Simulation summary

HSE06+SOC predicts that holes in the valence band of potassium copper arsenide (K3Cu3As2) [R-3m, No. 166] has a Seebeck coefficient (1e+18 cm⁻³ doping, 900 K) of 790 μV K⁻¹, a Seebeck coefficient (1e+19 cm⁻³ doping, 900 K) of 592 μV K⁻¹, a Seebeck coefficient (1e+20 cm⁻³ doping, 900 K) of 394 μV K⁻¹ and a Seebeck coefficient (1e+21 cm⁻³ doping, 900 K) of 199 μV K⁻¹.
r2SCAN meta-GGA gives Y2CBi [R-3m, No. 166] a luminous transmittance of a 10 nm thick film of 31 %.
r²SCAN+rVV10 with HSE06 band edges gives the cubic PbSe (100)/rock-salt TbN (100) heterojunction (remark: 4f levels left out; this method missed its lab check) a valence-band edge of the film above that of the substrate of 0.11 eV and a conduction-band edge of the film above that of the substrate of -0.47 eV.
HSE06 hybrid DFT gives Se on Ge's site in Ge3TeSe2 [P3m1] (site 1b at 1/3 2/3 0.32) (remark: further charges may be stable) an ε(0/2-) − Ev of 0.18 eV and an Ec − ε(0/2-) of 0.51 eV.
HSE06+SOC predicts that electrons in La2BiO5 [P21/c] has a Seebeck coefficient (1e+18 cm⁻³ doping, 900 K) of -7 μV K⁻¹.
r²SCAN+SOC predicts that CrPd6Bi [P4/mmm] has a magneto-crystalline anisotropy energy density K_MCA of 0.50 MJ/m³ and a magnetocrystalline anisotropy energy of 0.40 meV per magnetic atom.
HSE06 hybrid DFT gives barium cerium oxide (Ba2Ce2O5) [C2/m, No. 12] a theoretical energy gap of 2.14 eV.
r²SCAN+rVV10 shifted to the HSE06 gap gives lithium palladium chloride (LiPdCl4) [P-1, No. 2] a direct optical absorption coefficient α at λ = 589 nm of 20 per μm.
r²SCAN with HSE06 band edges predicts that the point defect Pb_Bi in lutetium bismuth oxide (LuBiO3) [C2/c, No. 15] has an ε(+/0) − Ev of 1.13 eV, an Ec − ε(+/0) of 2.97 eV, an ε(0/-) − Ev of 1.18 eV and an Ec − ε(0/-) of 2.92 eV.
r²SCAN+rVV10 predicts that the 193Ir Mössbauer spectrum of Ba8RhIr2 [C2/m] has an Ir quadrupole splitting of 1.39 mm/s, a main component Vzz of the EFG tensor at Ir of 8.13 ×10²¹ V/m² and an iridium electric field gradient (EFG) asymmetry parameter of 0.84.
GW (G0W0 from r²SCAN) predicts that wurtz-stannite Ag2CdGeS4 has a theoretical energy gap of 2.03 eV. Experimentally, Ag2CdGeS4 (Pna21) has a band gap of 2.32 eV (UV/vis/NIR diffuse reflectance).
r2SCAN meta-GGA predicts that cadmium zinc oxide (CdZn2O3) [Cc, No. 9] has a square root of the per-axis mean-square displacement (MSD) of Cd at 298 K of 0.105 angstrom, a square root of the per-axis mean-square displacement (MSD) of Zn at 298 K of 0.094 angstrom and a square root of the per-axis mean-square displacement (MSD) of O at 298 K of 0.095 angstrom.
r2SCAN meta-GGA gives TaW2Mo3 intermetallic [P4/mmm, No. 123] a spectral width of the hyperbolic regime of 0.00 eV.
r²SCAN+rVV10 gives an Ir (110) contact to 1L-α-In2Se3 (tetrahedral In down) (remark: the sheet didn't stay whole) a vacuum level (VL) shift due to the added sheet of 0.223 eV.
r2SCAN meta-GGA gives strontium gallium hydride (SrGaH5) [Pnma, No. 62] (at 300 K) a median phonon group velocity (heat-carrying modes, κ_max direction) of 1.8 km/s and a median relaxation time of heat-carrying phonons along the highest-κ direction of 4.3 ps.
r²SCAN with HSE06 band edges predicts that the point defect Co_Al in lanthanum aluminum oxide (La4Al2O9) [P21/c, No. 14] (site 4e at 0.15 0.19 0.62, in the growth that favours it most) has a defect formation enthalpy with the Fermi energy at midgap of 0.23 eV.
HSE06 hybrid DFT predicts that the point defect Va_Te in Cu2HgSiTe3S [Cm, No. 8] (site 2a at 0.64 0 0.19) has an ε(0/-) − Ev of 0.54 eV and an Ec − ε(0/-) of 0.24 eV.
r²SCAN+rVV10 gives Rb2HgTeO4 [I-4] a main component Vzz of the EFG tensor at Hg of 9.81 ×10²¹ V/m², a mercury electric field gradient (EFG) asymmetry parameter of 0.00, an unsigned quadrupole coupling constant (QCC) of Hg of 91.8 MHz and a highest Hg NQR frequency of 45.9 MHz.
GW (G0W0 from r²SCAN) predicts that silver tin fluoride (AgSnF5) [C2/c, No. 15] has a theoretical energy gap of 5.34 eV.
r2SCAN meta-GGA predicts that a neutral Sr vacancy in SrMgPd [Pnma] (Sr-rich) has a defect formation energy without geometry optimisation of 2.44 eV.
r²SCAN+rVV10 predicts that Sr6PdP2N [P21/c] has a distance between the nearest strontium and nitrogen atoms of 2.58 angstrom, a distance between the nearest strontium and palladium atoms of 2.97 angstrom and a distance between the nearest strontium and phosphorus atoms of 3.04 angstrom.
r2SCAN meta-GGA predicts that the a-Al0.8Ga0.2O1.5–4H-SiC interface (remark: a learned potential made the glass) has a volumetric mass density of the gate dielectric of 3.468 g cm⁻³ and an optical dielectric constant of the insulator of 2.853.
r2SCAN meta-GGA gives amorphous Sc0.9Al0.1O1.5 on Si (remark: a learned potential made the glass; this method failed its lab check) a volumetric mass density of the gate dielectric of 3.614 g cm⁻³ and an optical dielectric constant of the insulator of 4.056.
HSE06 hybrid DFT gives the point defect Al_Si in SiB3 [Imma, No. 74] (site 8h at 0 0.15 0.0) an ε(+/0) − Ev of 0.26 eV, an Ec − ε(+/0) of 1.92 eV, an ε(0/-) − Ev of 1.03 eV and an Ec − ε(0/-) of 1.15 eV.